## tricobalt tellurate in R3, Al_{Co} defect (site 3 of 3), on 1 of 12 sublattice sites
DFT-PBEsol results
remark: not the ground state; doubtful
spin polarization near EF: -71.08 %
net spin magnetization integrated over the cell: 32.15 μ_B
largest atomic spin magnetic moment: 2.526 μ_B

## In2GaPSb2 in P3m1, neutral Ga-on-P antisite, 24-atom cell
hybrid DFT (HSE06) results
remark: doubtful: the moment doesn't fit the electron count, so bands are partly filled on this k-mesh
computed energy gap between occupied and unoccupied states: 0.000 eV
net spin magnetization integrated over the cell: 0.750 μ_B
largest atomic spin magnetic moment: 0.138 μ_B

## Sc5Rh6Ga in Immm, (0 0 1) surface, film 13.3 angstroms in thickness
hybrid DFT (HSE06) results
remark: doubtful: it includes the strain energy of another functional's geometry
surface formation energy: 1.92 J/m2

## orthorhombic indium monosulfide, Nb_{In} defect, on 1 of 16 sublattice sites
PBEsol+DMFT results
largest paramagnetic-state d-shell local moment at long times: 1.023 μ_B
largest instantaneous d-shell magnetic moment: 1.888 μ_B

## TiPt3Te8 in P-3m1, Ti_{Pt}⁰ defect (site 1 of 2), 36-atom cell, chemical potentials of the pure elements
MACE-MPA-0 (machine-learned potential) results
remark: doubtful: it includes the strain energy of another functional's geometry
E_form: 0.07 eV

## RhCoZnGa in F-43m, Pb substituting for Ga, 1 in 8
BEEF-vdW results
electronic DOS in a window of about ±0.4 eV centered on the Fermi energy: 0.615 states/eV per atom

## Pt2NiCu3, (001)-cut slab, approximately 11 Å thick, indexed in the ordered unit cell, with Co on the outermost Cu sites
DFT (r2SCAN) results
E_vac − EF: 5.11 eV

## cadmium fluoride in P4_2/mnm, (1 1 0) surface, film 18.1 angstroms in thickness
hybrid DFT (HSE06) results
computed energy band gap: 4.41 eV
experiment: bulk CdF2 (Fm-3m): band gap = 7.8 eV (an indirect gap, at an unstated temperature)

## In3Al2P4Sb in Cm, neutral Al vacancy (next to 1 P and 3 Sb), 30-atom cell
hybrid DFT (HSE06) results
computed energy gap between occupied and unoccupied states: 0.000 eV

## zinc-blende SiGe in F-43m, Re_{Si} defect, on 1 of 27 sublattice sites
r2SCAN+rVV10 results
computed energy gap between occupied and unoccupied states: 0.000 eV

## Ir2Ni in Pnma, V_{Ir}⁰ defect (site 2 of 2), iridium-rich, 24 atoms/cell
DFT (r2SCAN) results
E_form: 1.48 eV

## MnCo2PdNi4 in Pmmm
DFT-PBEsol results
lattice constant a: 3.515 Å
cell length b: 3.583 Å
lattice constant c: 7.084 Å
crystal density: 9.567 g/cm³
mean NN distance: 2.474 Å
avg. distance from Mn to its 12 NNs: 2.486 Å

## Hg3S2Te in Cc, (0 1 0) surface, film 6.5 angstroms in thickness
DFT (r2SCAN) results
electron affinity (EA): 4.33 eV

## indium nitride, Cl_{N} defect, on 1 of 18 sublattice sites
DFT-PBEsol results
remark: doubtful
substitution energy E_sub: 0.52 eV

## indium phosphide, Sc_{In} defect, on 1 of 16 sublattice sites
revTPSS results
remark: doubtful: it includes the strain energy of another functional's geometry
substitution energy E_sub: -1.44 eV

## Sr6PtBi2 in P-62m, Sr_{Bi}⁰ defect, calculated in a cell of 27 atoms
rMS-RPBEl results
electronic DOS in a window of about ±0.4 eV centered on the Fermi energy: 0.685 states/eV per atom

## Sr2ZnIn2 in C2/m, V_{Zn}⁰ defect, calculated in a cell of 30 atoms
DFT (r2SCAN) results
electronic DOS in a window of about ±0.4 eV centered on the Fermi energy: 0.653 states/eV per atom

## GaTeSiAs in P3m1
HSE06+D3 results
computed lowest direct bandgap: 1.023 eV

## PbRuTeO6 in P312, Li_{i}⁰ defect, 27-atom cell, chemical potentials of the pure elements
DFT (LDA) results
remark: doubtful: it includes the strain energy of another functional's geometry
E_form: -2.77 eV

## Sc2GaAl2N5 in Imm2, Al_{Sc}⁰ defect (site 1 of 2), 50-atom cell, chemical potentials of the pure elements
PET-OMat-S (machine-learned potential) results
E_form: 0.34 eV

## Mg2ScSn3 in Cmmm, (0 1 0) surface, film 14.3 angstroms in thickness
DFT-PBEsol results
E_vac − EF: 3.83 eV

## HfIrIn in P-62m, (10-10) surface, film 22.1 angstroms in thickness
r2SCAN+SOC results
electronic DOS in a window of about ±0.2 eV centered on the Fermi energy: 0.373 states/eV per atom

## V10Ge7 in P-31m, Al_{Ge} defect (6-fold site), with 7.14% aluminum
DFT (r2SCAN) results
electronic DOS in a window of about ±0.4 eV centered on the Fermi energy: 0.714 states/eV per atom

## NpPd5Al2 in Fmmm
hybrid DFT (HSE06) results
electronic DOS in a window of about ±0.4 eV centered on the Fermi energy: 0.221 states/eV per atom
largest atomic spin magnetic moment: 3.682 μ_B

## CdHgZn2S4 in I-4
Stillinger-Weber (force field) results
arithmetic mean of the Voigt and Reuss shear moduli: 28.39 GPa
aggregate Young's modulus Y (VRH): 75.47 GPa
maximum phonon frequency at Γ (simulation cell): 454.2 cm^-1
ΔH_mix relative to HgZnS2 (I-42d) and CdZnS2 (I-42d): 0.024 meV atom⁻¹
νH: 0.329
polycrystalline longitudinal sound velocity: 4.573 km/s

## Li3AlGa2O6 in Cm
DFT-PBEsol results
remark: doubtful
⟨ε∞⟩: 3.525
orientationally averaged refractive index in the long-wavelength limit: 1.878

## GaBAs2 in I-42d, Be_{Ga} defect, on 1 of 16 sublattice sites
DFT (r2SCAN) results
computed largest gap near EF: 1.142 eV
computed energy gap between occupied and unoccupied states: 0.000 eV

## copper(II) orthovanadate in P2_1/c, P_{O} defect (site 2 of 4), on 1 of 16 sublattice sites
DFT-PBEsol results
remark: not the ground state
electronic DOS in a window of about ±0.4 eV centered on the Fermi energy: 0.350 states/eV per atom
spin polarization near EF: -24.88 %
net spin magnetization integrated over the cell: 1.025 μ_B
largest atomic spin magnetic moment: 0.344 μ_B

## ScHfSn in P4/nmm
DFT (r2SCAN) results
E_f: -0.57 eV per atom

## Na2Li2ZrSO3 in Cm
AM05 results
remark: doubtful: it includes the strain energy of another functional's geometry
E_f: -2.06 eV per atom

## MnGeCl4 in C2/m, sheet, 2 layers
PBEsol+DMFT results
computed energy band gap: 3.83 eV

## Ni2InTe in Pbcm, Te_{In}⁰ defect, calculated in a cell of 32 atoms
r2SCAN+rVV10 results
electronic DOS in a window of about ±0.4 eV centered on the Fermi energy: 0.538 states/eV per atom